{"compound": "Li2ZnGeSe2S2", "space_group": "C2", "method": "r2SCAN+rVV10", "ρ_calc [g cm⁻³]": 3.65, "energy relative to competing phases [meV per atom]": 5, "cohesive energy (E_coh) [eV/atom]": 3.53}
{"compound": "Ti3Al6Ge", "space_group": "Cmmm", "system": "(130) surface", "method": "DFT-PBEsol", "surface energy [J/m2]": 1.77}
{"compound": "GaZr3O", "space_group": "No. 63", "method": "DFT-r2SCAN", "net magnetization [μB/atom]": 0.00}
{"compound": "Mo2Ra3O9", "space_group": "No. 167", "method": "DFT-HSE06", "net magnetization [μB/atom]": 0.00}
{"compound": "CdLi2SiO4", "space_group": "No. 31", "method": "DFT-r2SCAN", "ΔE_f [eV/atom]": -2.39}
{"compound": "Mo2Cs3O8", "space_group": "No. 12", "method": "r2SCAN+U", "compression modulus [GPa]": 21}
{"compound": "Cd4HgTe5", "space_group": "No. 160", "system": "Sb replacing Te (Sb_Te)", "method": "the study of a defect (r2SCAN+rVV10, against HSE06's band edges)", "defect formation energy (DFE) with E_F at the center of the band gap, under defect-favoring growth conditions [eV]": 0.76}
{"compound": "Sc7C2O6", "space_group": "No. 166", "method": "DFT-r2SCAN", "ρ_calc [g cm⁻³]": 4.15, "energy relative to competing phases [meV per atom]": 89, "cohesive energy (E_coh) [eV/atom]": 6.82, "density of states at the Fermi level [per eV per atom]": 0.14}
{"compound": "Al2HgF6", "space_group": "No. 227", "system": "H interstitial (H_i)", "method": "the study of a defect in HSE06 (with r2SCAN+rVV10's lattice and size correction)", "donor level below the CBM (HSE06) [eV]": 3.53, "HSE06 defect acceptor level above the VBM [eV]": 3.36, "depth of the deepest CTL from the closest band edge (HSE06 hybrid functional) [eV]": 1.61, "formation energy of interstitial H⁺ at the valence band maximum (HSE06, relative to H2 gas) [eV]": 1.18}
{"compound": "Pd5TaTe2(001) slab", "space_group": "No. 139", "method": "DFT-r2SCAN", "work function [eV]": 4.36}
{"compound": "tantalum disulfide (TaS2)", "space_group": "No. 194", "method": "DFT-r2SCAN", "ΔE_f [eV/atom]": -1.20, "measured": "formation enthalpy -354 kJ/mol (powder, Kubaschewski's thermochemical tables)"}
{"compound": "WReAl2Ge2", "space_group": "P4mm", "system": "(110) surface", "method": "DFT (LDA)", "work function [eV]": 4.67}
{"compound": "CoZr3CsP2S2", "space_group": "No. 166", "method": "DFT-r2SCAN", "ΔE_f [eV/atom]": -1.50}
{"compound": "WTa27ZnSi8N40", "space_group": "No. 160", "method": "DFT-r2SCAN", "net magnetization [μB/atom]": 0.00}
{"compound": "PtLiSb2(0001) slab", "space_group": "No. 164", "method": "DFT-r2SCAN", "surface energy [J/m2]": 0.50}
{"compound": "Cu8GdLiSb6F48", "space_group": "No. 148", "method": "DFT-r2SCAN", "calculated energy band gap [eV]": 0.00}